Q: What does LDA give for a mercury atom occupying a cadmium lattice site (Hg_{Cd}) in orthorhombic CdPdPt2O6 (Cmmm, orthorhombic) (1 in 4)?
A: The calculated widest gap near the Fermi level is 0.224 eV and the calculated gap between filled and empty levels is 0.224 eV.

Task: estimate the HSE06 result for a neutral Ba vacancy (site 2 of 2) in Ba2SrPbSe4 (P2/m) (32-atom cell).
Answer: calculated widest gap near the Fermi level 2.510 eV, calculated gap between filled and empty levels 0.000 eV, net spin moment of the cell 2 μB and largest spin moment on one atom 0.233 μB

Q: What does HSE12s give for a tin atom occupying a phosphorus lattice site (Sn_{P}) (4-fold site) in tetragonal CsCd4P3 (P4/mmm, tetragonal) (1 in 12) (remark: doubtful: the cells may be in different spin or electronic states, so their differences needn't come from the stated change)?
A: The calculated widest gap near the Fermi level is 0.580 eV.

Experimentally, Ga2Te5 (I4/m) has a smallest direct gap of 1.36 eV (film, optical absorption corrected for scattering).
Q: What does revM11 give for a titanium atom occupying a tellurium lattice site (Ti_{Te}) (4-fold site) in tetragonal digallium pentatelluride (Ga2Te5) (I4/m, tetragonal) (1 in 40)?
A: The calculated widest gap near the Fermi level is 5.493 eV, the calculated gap between filled and empty levels is 5.493 eV, the net spin moment of the cell is 2 μB and the largest spin moment on one atom is 1.682 μB.